Calculated properties

Q: What does DFT-PBEsol give for fayalite (Fe₂SiO₄)?
A: The mean atomic volume is 10 Å^3/atom.
Experiment gives Fe2SiO4 (Pnma) a volume of 10.96 Å³/atom (296 K, diffraction).

Task: estimate the OFR2 result for tellurantimony (Sb₂Te₃).
Answer: a-axis lattice constant 4.264 Å and cell length c 31.374 Å
In the lab, Sb2Te3 (R-3m) shows a = 4.26, c = 30.44 Å.

Q: What does r2SCAN0 give for vanadium molybdenum oxide (VMoO₅) (space group P4/n)?
A: The spin moment per V atom is 0.70 Bohr magnetons.
When it is measured, the ordered moment is 0.41 μB (for V, 2 K, neutron powder diffraction).

Q: What does optB88-vdW give for zircon-type ScPO₄ (space group I4₁/amd)?
A: The ΔEf is -3.1 eV/atom.

Task: estimate the r2SCAN0 result for barium europium zinc oxide (BaEu₂ZnO₅) (space group Pnma).
Answer: a-axis lattice constant 12.468 Å, unit-cell edge length b 5.757 Å and cell length c 7.157 Å
Experiment gives BaEu2ZnO5 (Pnma) a = 7.179, b = 12.536, c = 5.791 Å (orthorhombic green phase (BaY2CuO5 type), (Pbnm setting, x-ray powder Rietveld refinement, on the paper's own axes).

Q: What does BEEF-vdW give for C15 Cr₂Zr?
A: The mean atomic volume is 15 Å^3/atom.
In experiments on it, the volume is 15.65 Å³/atom (diffraction).

Task: estimate the AM05 result for rock-salt YbS (space group Fm-3m).
Answer: a-axis lattice constant 5.472 Å
Experimentally, it has a = 5.696 Å (cubic).

Q: What does DFT (r2SCAN) give for spinel Ga₂ZnO₄ (space group Fd-3m) (remark: the highest of several)?
A: The wavenumber of the LO mode at the zone centre is 670 cm-1.

Task: estimate the DFT (LDA) result for PbB4O7 (space group Pmn21).
Answer: a-axis lattice constant 10.744 Å, unit-cell edge length b 4.410 Å and cell length c 4.200 Å
In the lab, it shows a = 10.86, b = 4.463, c = 4.251 Å (293 K, diffraction, on the paper's own axes).

Q: What does hybrid DFT (HSE06) give for Ag8SnSe6 (space group Pmn21) (on the r2SCAN structure) (remark: it relaxed far from the starting structure)?
A: The computed min. direct gap is 0.84 eV.
Measurements on Ag8SnSe6 (Pmn21) find a band gap of 0.82 eV.

Q: What does OFR2 give for cubic ZrC?
A: The second-order elastic constant C33 is 490 GPa, the second-order elastic constant C44 is 159 GPa and the second-order elastic constant C66 is 159 GPa.
As measured, it has a C44 of 159.3 GPa (rock salt, single crystal).

Q: What does PBE0 give for LiF (space group Fm-3m)?
A: The ΔEf is -3.1 eV/atom.
Experiment gives it a formation enthalpy of -146 kcal/mol, or -3.17 eV/atom (rock salt).

Q: What does r2SCAN+D4 give for AlOCl (space group Pmmn)?
A: The computed band gap Eg is 6.7 eV.

Task: estimate the rev-vdW-DF2 result for NaCl-type RbI.
Answer: ΔEf -1.5 eV/atom
When it is measured, the formation enthalpy is -328 kJ/mol (298 K).

Q: What does revPBE give for BeAl2O4 (space group Pnma)?
A: The computed min. direct gap is 5.99 eV.
In the lab, it shows a band gap of 9.0 eV (approximate value).

Q: What does rev-vdW-DF2 give for rhombohedral CrBr₃ (remark: without LO-TO splitting)?
A: The maximum zone-center phonon frequency (no LO-TO splitting) is 291 cm-1.
In the lab, it shows a highest zone-centre phonon of 278 cm⁻¹ (rhombohedral BiI3 type, single crystal, Raman spectroscopy).